DFT results

At the M06-SX level, BaCa2PAs (P4mm, no. 99) shows a calculated band gap of 2.31 eV.

At the HSE12s level, Cu10InSn (C2/m) (-2.4% biaxial strain in the (010) plane, other dimensions held) shows a calculated band gap of 0.00 eV.

At the HSEsol level, Na2LiSb (P63/mmc, no. 194) shows a calculated band gap of 1.27 eV.

At the HSE level, NbPd2Al (P4/mmm, no. 123) (under 8 GPa pressure) shows a calculated band gap of 0.00 eV.

At the PBEsol0 level, ZnS (P63mc, no. 186) (+1% isotropic strain within the (0001) plane) shows a calculated band gap of 3.80 eV. Measurements on unstrained ZnS (phase not stated) find a band gap of 3.54 eV (298 K).

According to GGA-PBEsol, WRh3Al4 (Pmmm, no. 47) has a calculated band gap of 0.00 eV.

At the r2SCAN0+SOC level, AgInAt4 (I-4, no. 82) ((001) in-plane biaxial strain of +1.6%, no out-of-plane cell relaxation) shows a calculated band gap of 2.16 eV.

At the HSE level, CsKIn2O2 (Cm) shows a calculated band gap of 1.26 eV.

At the HSE level, Ga4Al2N4SbP (Cm, no. 8) shows a calculated band gap of 0.00 eV.

According to GW (G0W0 from HSE06), chalcopyrite ZnSnAs2 (ε_[001] = -0.8%, uniaxial) has a calculated band gap of 0.76 eV. Measurements on unstrained ZnSnAs2 (I-42d) find a band gap of 0.7 eV (polycrystal, thermal gap from Arrhenius slope of high-temperature conductivity).

At the HSE level, SrPbP (P4/nmm, no. 129) (under 3 GPa pressure) shows a calculated band gap of 0.00 eV.

At the HSE level, Hf4Nb4MgIn (Cmmm, no. 65) shows a calculated band gap of 0.00 eV.

According to HSE, K3YNb2O8 (P-3m1, no. 164) has a calculated band gap of 5.94 eV.

According to DFT-LDA, GaAl3PSb3 (R3m, no. 160) has a calculated band gap of 0.00 eV.

According to HSE, Mo6RhAg (Pm-3, no. 200) has a calculated band gap of 0.00 eV.

At the r2SCAN+SOC level, WRu2Ir (Cmcm) shows a calculated band gap of 0.00 eV.

According to GGA-PBEsol, Ag2BiAsO6 (C2, no. 5) (ε_[100] = +1.2%, uniaxial) has a calculated band gap of 0.00 eV.

According to HSE, Mo2CrS2Se4 (P3m1) (-3% biaxial strain in the (0001) plane) (remark: not the ground state; doubtful) has a calculated band gap of 0.28 eV.

According to HSE, Cd2MgTe3 (Imm2) has a calculated band gap of 2.06 eV.

According to PBE0, Mg2Zn3SSe4 (R3m) (-1.6% biaxial strain in the (10-10) plane) has a calculated band gap of 3.31 eV.

At the r2SCAN+D3(BJ) level, HfSn3S3Se5 (P3m1) (+0.5% uniaxial strain along [11-20]) shows a calculated band gap of 0.78 eV.

At the HSE level, ScInW2N6 (Pm, no. 6) ((100) in-plane biaxial strain of -3%, no out-of-plane cell relaxation) shows a calculated band gap of 2.51 eV.

According to GW (G0W0 from HSE06), C2HgN2Se2 (P21/c, no. 14) has a calculated band gap of 4.60 eV.

At the HSE06+D3(BJ) level, Hf4TiS6Se4 (P3m1, no. 156) (ε_[1-100] = -1%, uniaxial) shows a calculated band gap of 0.76 eV.

At the HSE06+D3(BJ) level, ZrTi2Se6 (R-3, no. 148) ((0001) in-plane biaxial strain of +4.5%, no out-of-plane cell relaxation) shows a calculated band gap of 0.32 eV.

At the HSE level, LaScOs (P4/nmm) shows a calculated band gap of 0.00 eV.

At the HSE06+D3 level, ZrAs2O6F2 (P-3m1, no. 164) (same cell size and shape as ZrP2O6F2) shows a calculated band gap of 6.23 eV.

According to HSE, Sn2AlNbO6 (Pmm2) has a calculated band gap of 2.06 eV.

At the HSE12s level, W4Al3 (I4/mmm, no. 139) shows a calculated band gap of 0.00 eV.

According to DFT-LDA, Ca2ZnRu2 (C2/m, no. 12) has a calculated band gap of 0.00 eV.

According to GGA-PBEsol, ordered ZnSe0.5Te0.5 (P-4m2, no. 115) (ε_[001] = +1.5%, uniaxial) has a calculated band gap of 0.86 eV. In experiments on unstrained ZnSe0.5Te0.5 (alloy, F-43m), the band gap is 2.3 eV.

At the rev-vdW-DF2 level, Sc2CuSn (F-43m, no. 216) shows a calculated band gap of 0.00 eV.